{"formula": "Ga5Au3Sc2", "sg": "Cmc21, orthorhombic", "xc": "r2SCAN", "volume [Å³ per atom]": 17.9}
{"formula": "CeCdP2O8", "sg": "I-4m2, tetragonal", "xc": "r²SCAN+rVV10", "volume [Å³ per atom]": 12.1}
{"formula": "CoAl2O4 (cobalt aluminate)", "sg": "Fd-3m, cubic", "xc": "r2SCAN", "volume [Å³ per atom]": 9.5}
{"formula": "scheelite-type barium molybdate", "xc": "r²SCANh", "volume [Å³ per atom]": 16.7, "measured": "volume 16.67 Å³/atom (298 K, diffraction)"}
{"formula": "In3Se4", "sg": "Fd-3m, cubic", "xc": "r²SCAN+rVV10", "volume [Å³ per atom]": 27.2}
{"formula": "NaInCl4 (sodium tetrachloroindate)", "sg": "P2/c, monoclinic", "xc": "r²SCAN+rVV10", "volume [Å³ per atom]": 24.7}
{"formula": "HgBaO2", "sg": "R-3m, rhombohedral", "xc": "r2SCAN", "volume [Å³ per atom]": 23.8, "measured": "HgBaO2 (P6322): volume 20.59 Å³/atom (diffraction)"}
{"formula": "Al4Co2Mn", "sg": "P4/mmm, tetragonal", "xc": "r2SCAN", "volume [Å³ per atom]": 13.4}
{"formula": "NbCe6O12", "sg": "R-3, rhombohedral", "xc": "r2SCAN", "volume [Å³ per atom]": 15.2}
{"formula": "Bi2BaO4", "sg": "C2/m, monoclinic", "xc": "r2SCAN", "volume [Å³ per atom]": 21.5}
{"formula": "InLa2N", "sg": "Cmcm, orthorhombic", "xc": "PBEsol", "volume [Å³ per atom]": 23.4}
{"formula": "Cu3As (tricopper arsenide)", "sg": "Pm-3m, cubic", "xc": "r2SCAN", "volume [Å³ per atom]": 12.7, "measured": "Cu3As (P-3c1): volume 13.48 Å³/atom (diffraction)"}